DFT results

Compound & Symmetry & Case & Method & Remark & Result & measured \\
\hline
cubic ZrN & - & pressure: 10 GPa & PET-OMAD-S (machine-learned potential) & without LO-TO splitting & highest optical phonon frequency at Γ 537 1/cm & - \\
ZnTe & F$\bar{4}$3m, #216 & (001) plane strained biaxially by -3.6% & LDA & - & CBM effective mass 0.08 m0 & unstrained ZnTe (F-43m): electron mass 0.13 m_e \\
LaCl$_{3}$ & Fm$\bar{3}$m, #225 & - & SCAN & - & V/N 22.4 Å3/atom & - \\
B6P & R-3m & - & HSE06 & - & calculated lowest direct bandgap 3.516 eV & - \\
layered perovskite Sr$_{2}$TiO$_{4}$ & - & -1% uniaxial deformation along [001] & PBE0 & - & calculated E$_{gap}$ 4.22 eV & unstrained Sr2TiO4 (K2MgF4-type layered perovskite, I4/mmm): band gap 3.46 eV (powder, diffuse reflectance spectroscopy) \\
SnHfO$_{4}$ & Cmmm, #65 & - & PBEsol on HSE06 bands with spin–orbit coupling & - & electron mobility (directional average, 300 K) 178.7 cm²/(V s) & - \\
fcc Ir & - & - & r2SCAN & - & density of states N(E) averaged over approximately E$_{F}$ ± 0.2 eV 0.888 states/eV per atom; ⟨v$_{F}$⟩ 8.115 10⁵ m/s; Hill-averaged shear modulus G$_{H}$ 243.2 GPa; Young's modulus (Voigt–Reuss–Hill average) 600.6 GPa; C11 637.3 GPa; C12 247.7 GPa & shear modulus 214 GPa, Young's modulus 528 GPa (fcc), C11 609 GPa, C12 242 GPa (single crystal, 300 K) \\
α-B & - & (0001) plane strained biaxially by -2% & optB86b-vdW & - & orientationally averaged effective hole mass (harmonic average) 0.267 m0; strain energy 10.85 meV atom⁻¹; ⟨σ$_{∥}$⟩ (tension positive) -12.32 GPa & unstrained B (β-rhombohedral, R-3m): hole mass 1.8 m_e \\
defect chalcopyrite CdGa2S4 & I-4 & - & r2SCAN & doubtful: it includes the strain energy of another functional's geometry & formation energy per atom -0.86 eV/atom & - \\
BN & P$\bar{6}$m2, #187 & initialized in the P$\bar{6}$m2 phase & r2SCAN+rVV10 & doubtful: it includes the strain energy of another functional's geometry & formation energy per atom -1.45 eV/atom & BN (hexagonal, P63/mmc): formation enthalpy -254.4 kJ/mol (298 K) \\
NaTiS$_{2}$ & R$\bar{3}$m, #166 & - & PBEsol & without LO-TO splitting & highest optical phonon frequency at Γ 397 1/cm & - \\
LiBGeO$_{4}$ & I$\bar{4}$, #82 & pressure: 1.5 GPa & PBEsol & without LO-TO splitting & highest optical phonon frequency at Γ 934 1/cm & - \\
antifluorite Rb$_{2}$S & Fm$\bar{3}$m, #225 & - & PET-MAD-S 1.6+D3(BJ) (machine-learned potential) & - & orientation-averaged phonon thermal conductivity at 300 K 3.473 W/mK; mean κ$_{lat}$ of the monoisotopic crystal at T = 300 K 3.494 W/mK & - \\
B1 ScN & - & +1.6% uniaxial deformation along [110] & PW91 & - & density of states N(E) averaged over approximately E$_{F}$ ± 0.2 eV 0.019 states/eV per atom; strain energy 3.189 meV atom⁻¹; uniaxial stress (tension positive) 5.760 GPa & - \\
Na$_{2}$HgO$_{2}$ & I4/mmm, #139 & - & r2SCAN & - & calculated E$_{gap}$ 2.07 eV & - \\
Al$_{2}$Mo & P4/mmm, #123 & - & EAM (force field) & - & V/N 22.0 Å3/atom & - \\
zinc-blende HgSe & F$\bar{4}$3m, #216 & pressure: 8 GPa & r2SCAN & - & V/N 26.4 Å3/atom & HgSe (F-43m) at ambient pressure: volume 27.98 Å³/atom (diffraction) \\
B1 NaF & - & pressure: 6 GPa & PBEsol & - & Poisson's ratio (Voigt–Reuss–Hill average) 0.279; polycrystalline longitudinal sound velocity 6.469 km/s; polycrystalline shear wave velocity 3.580 km/s; Debye temperature from elastic constants 529.8 K & NaF (Fm-3m) at ambient pressure: Poisson's ratio 0.24 (single crystal, 300 K, isotropic average of handbook single-crystal elastic constants), longitudinal speed of sound 5.67 km/s (298 K); NaF (NaCl structure, Fm-3m) at ambient pressure: Debye temperature 492 K (298 K, from elastic constants); NaF (rock salt, Fm-3m) at ambient pressure: transverse speed of sound 3.34 km/s (polycrystal) \\
Ta3Ni & Pm-3m & - & EAM (force field) & doubtful: the cell is unstable against strain in DFT & C11 95.00 GPa; C12 193.5 GPa; C44 109.1 GPa & - \\
hcp Re & P6$_{3}$/mmc, #194 & +2.4% biaxial strain parallel to (0001), zero out-of-plane strain & PBE & without LO-TO splitting & highest optical phonon frequency at Γ 93 1/cm & - \\
Ga$_{2}$InN$_{3}$ & P3m1, #156 & - & PBE+SOC & - & orientationally averaged effective hole mass (harmonic average) 0.171 m0 & - \\
CuInS$_{2}$ & R$\bar{3}$m, #166 & - & PBE & - & C33 199.5 GPa; C44 4.55 GPa; Poisson's ratio (Voigt–Reuss–Hill average) 0.392 & - \\
half-Heusler LiZnAs & F-43m & - & PBEsol+D3 & - & CBM effective mass 0.06 m0 & - \\
nickeline (NiAs) & P6$_{3}$/mmc, #194 & - & PET-OMAD-S (machine-learned potential) & - & Hill-averaged shear modulus G$_{H}$ 42.76 GPa; Young's modulus (Voigt–Reuss–Hill average) 116.6 GPa; C11 190.1 GPa; C12 126.0 GPa; C13 110.9 GPa; C33 211.5 GPa & - \\